DFT results

At the PBEsol level, Cd3Zr (I4/mmm, No. 139) shows an atomic volume of 20.4 A^3/atom. As measured, Cd3Zr (P4/mmm) has a volume of 20.99 Å³/atom (diffraction).
According to PBE, lithium tantalate (LiTaO3) (R-3c, No. 167) (P = 12 GPa) has an atomic volume of 10.2 A^3/atom. When LiTaO3 (R3c) at ambient pressure is measured, the volume is 10.56 Å³/atom (diffraction).
According to PBEsol, InAgBa6 (P-6m2, No. 187) (P = 1 GPa) (remark: doubtful) has an atomic volume of 39.2 A^3/atom.
According to revPBE, titanium dioxide (TiO2) (Fd-3m, No. 227) has an atomic volume of 24.9 A^3/atom. Experiment gives TiO2 (P42/mnm) a volume of 10.40 Å³/atom (diffraction).
At the r2SCAN level, HfSiC2 (P63mc) (+1.6% biaxial strain in the (0001) plane, other dimensions held) shows an ε∞ (isotropic average) of 10.67.
At the PBEsol level, thortveitite-type zinc pyrovanadate (under biaxial strain of +3% in the (010) plane, other dimensions fixed) shows an elastic strain energy of 15.26 meV/atom and a half-trace of the in-plane stress tensor (compression negative) of 6.901 GPa.
According to PBEsol, a sheet of W2SSe3 (remark: doubtful) has an electron affinity χ of 3.74 eV.
According to r2SCAN, cubic Laves phase Rh2Sr has a DOS near EF (about ±0.2 eV) of 1.054 states/eV per atom.
According to LDA, SnGe3 (P3m1, No. 156) has a DOS near EF (about ±0.2 eV) of 0.063 states/eV per atom.
According to PET-MAD-S 1.6 (machine-learned potential), Sn2Pd2TiZr (P-4m2, No. 115) (P = 2 GPa) has an atomic volume of 20.2 A^3/atom.
According to LAK, a sheet of CuTe2Cl has a calculated energy band gap of 1.13 eV.
At the PBEsol level, VPbSe3 (Pm-3m, No. 221) (remark: not the ground state) shows a calculated energy band gap of 0.00 eV.
At the LDA level, a sheet of VWZr2Se8 shows a magnetization M of 0.08 μB/atom.
According to PBEsol, NbTi2CN2 (Amm2, No. 38) (-1% (100) biaxial strain) has a DOS near EF (about ±0.4 eV) of 0.361 states/eV per atom, an elastic strain energy of 5.009 meV/atom and a half-trace of the in-plane stress tensor (compression negative) of -8.041 GPa.
At the PBE+U level, AgFe2F6 (P4_2nm, No. 102) shows an enthalpy of formation of -2.30 eV per atom.
At the PBE level, MoRe3O12 (Im-3m, No. 229) shows a ρ of 6.409 g/cm^3, a mean NN distance of 1.893 Å, a unit cell dimension a of 7.598 Å and a mean distance d_avg of the 6 nearest atoms from the Re site of 1.895 Å.
According to r2SCAN, Sn5Se2Te3 (R-3m, No. 166) (at the lattice parameters of Ge5Se2Te3) has a DOS near EF (about ±0.2 eV) of 0.100 states/eV per atom.
At the PBEsol level, MnPtP (F-43m) (remark: without LO-TO splitting) shows a top zone-centre optical mode of 229 1/cm.
At the PBE level, Ti2LaKO6 (Pmm2, No. 25) (uniaxial strain ε = -1.2% along [001]) shows an elastic strain energy of 0.533 meV/atom and a σ_uniaxial (tensile > 0) of -0.989 GPa.
At the PET-OMat-S+D3(BJ) (machine-learned potential) level, BiCuLuI (P3m1, No. 156) (remark: without LO-TO splitting) shows a top zone-centre optical mode of 165 1/cm.
According to LAK, K2ClBr (R-3m) (remark: doubtful: it includes the strain energy of another functional's geometry) has an energy relative to the C2/m ordering of -1.930 meV/atom.
At the MACE-MPA-0 (machine-learned potential) level, IrRu (P4/mmm, No. 123) (+2.25% (001) biaxial strain) (remark: without LO-TO splitting) shows a top zone-centre optical mode of 124 1/cm.
According to SevenNet-l3i5 (machine-learned potential), MoWO6 (P2_1, No. 4) (uniaxial strain ε = +2% along [100]) has an atomic volume of 14.6 A^3/atom.
According to PBEsol, Al2ScLaO6 (I-42m, No. 121) has a me* of 1.32 mₑ.
According to LDA, Pb4SSe2Te (R3m, No. 160) (under biaxial strain of +1% in the (0001) plane, other dimensions fixed) (remark: doubtful) has a me* of 0.12 mₑ.
At the PET-OMAD-S (machine-learned potential) level, Sr6CN2Te (P4/mmm) (at 6 GPa) shows an atomic volume of 22.6 A^3/atom.
According to MACE-MPA-0 (machine-learned potential), Hg2SSe (P3m1, No. 156) (-1.2% (0001) biaxial strain) has an atomic volume of 28.6 A^3/atom.
At the PBEsol level, MnP-type nickel monosilicide (Pnma, No. 62) shows an enthalpy of formation of -0.59 eV per atom. Measurements on it find a formation enthalpy of -20.6 kcal/mol (298 K).
At the LDA level, Ba2InSbSe5 (Cmc21) (-1.5% biaxial strain in the (001) plane) shows an atomic volume of 28.2 A^3/atom. In the lab, unstrained Ba2InSbSe5 (Cmc21) shows a volume of 29.56 Å³/atom (153 K, diffraction).
According to PBE, B1 aluminum nitride has a ρ of 4.015 g/cm^3, a mean NN distance of 2.039 Å, a unit cell dimension a of 4.078 Å and a mean distance d_avg of the 6 nearest atoms from the Al site of 2.039 Å. Experimentally, it has a = 4.04 Å (rocksalt). Experimentally, AlN (hexagonal, P63mc) has a density of 3.26 g/cm³ (theoretical).
According to PBEsol0, β-Ge3N4 (P63/m) (-1.5% uniaxial strain along [0001]) has a calculated energy band gap of 4.25 eV.
According to PBEsol, VTaTi2Si4 (Pmmm, No. 47) (uniaxial strain ε = -1.5% along [010]) has an atomic volume of 14.0 A^3/atom.